Simulation summary

We ran r2SCAN on C40 VSi2 (P6222) and found that its bulk modulus K is 189 GPa. As measured, it has a bulk modulus of 167.2 GPa (single crystal, Hill average of measured single-crystal elastic constants).